Simulation summary

* KAlTe2 (potassium aluminum telluride) (#84), +3% biaxial strain in the (001) plane: SOGGA harmonic average of the effective mass of holes over crystal directions 0.888 m_0, E_strain 2.745 meV/atom, avg. in-plane stress (+ = tension) 0.307 GPa
* germanium disulfide (GeS2) (#137): r2SCAN+D3(BJ) calculated direct band gap 1.772 eV
* Ag2CdSnS2Se2 (#42): GGA-PBEsol mean atomic volume 25.4 Å^3/atom
* 36H-SiC (P3m1), +1% biaxial strain in the (0001) plane: PET-OMAD-S+D3(BJ) (machine-learned potential) mean atomic volume 10.3 Å^3/atom [observed: unstrained SiC (P3m1): volume 10.33 Å³/atom (diffraction)]
* PbSi7C2 (Imm2): HSE calculated energy band gap 0.00 eV
* intermetallic VZn5Ag2 (#139): HSEsol calculated energy band gap 0.00 eV
* Na3SbTe4 (#217): PBEsol+D3(BJ) mean atomic volume 28.1 Å^3/atom
* Cu2CdSiS3Se (#8): vdW-DF3-opt1 conduction-band effective mass 0.14 m_0
* niobium gallium carbide (Nb2GaC) (#166): MS2 electronic density of states near the Fermi level (within about 0.2 eV) 0.440 states/eV per atom, ⟨vF⟩ 4.819 10⁵ m/s
* K2PdNiH6 (P-3m1): r²SCAN ΔHf -0.25 eV per atom
* Na5AuAs2 (sodium gold arsenide) (#166): r²SCAN VRH shear modulus G 13.05 GPa, E_VRH 34.22 GPa, c11 55.04 GPa, c12 24.85 GPa, c13 9.44 GPa
* AuCuZn4 (C2/m): r2SCAN+SOC electronic density of states near the Fermi level (within about 0.2 eV) 0.199 states/eV per atom
* intermetallic Cu3Fe7Ni2Pd2 (#99): GGA-PBEsol ΔHf 0.07 eV per atom
* BaSrScNbO6 (#146): LAK calculated direct band gap 3.399 eV
* MgSbTe2Cl (#12): DFT-LDA (remark: doubtful: it includes the strain energy of another functional's geometry) ΔHf -0.71 eV per atom
* BiP (C2/m), at 0.5 GPa: r²SCAN mean atomic volume 29.4 Å^3/atom
* Mg2Ge5ZnO8 (P4mm), at 0.5 GPa: rev-vdW-DF2 (remark: doubtful: the gap is so narrow that the bands may be crossed or inverted) calculated energy band gap 0.13 eV
* C8H12S4 (#2), at 4.5 GPa: HSE06+D3 mean atomic volume 9.0 Å^3/atom
* AgZn2GaS4 (silver zinc gallium sulfide) (#42): GGA-PBEsol mean atomic volume 20.1 Å^3/atom
* Ti2Ru7 (Fmmm), +1% uniaxial strain along [001]: HSE mean atomic volume 14.4 Å^3/atom
* intermetallic HfFeIr6 (#225): SevenNet-0 (machine-learned potential) (remark: not the ground state) polycrystalline longitudinal sound velocity 4.588 km/s, transverse acoustic velocity vT in polycrystalline form 1.997 km/s, elastic Debye temperature θD 273.7 K
* SiHBr3 (#173), at 4 GPa: HSE06+D3 calculated direct band gap 5.653 eV
* B2PN (#122): PBEsol+D3(BJ) ΔHf -0.56 eV per atom
* MnB2 (P6/mmm): GGA-PBEsol electronic density of states near the Fermi level (within about 0.4 eV) 0.272 states/eV per atom, maximum spin magnetic moment on a single atom 2.139 μB [observed: ordered moment 2.6 μB (for Mn, by neutron diffraction)]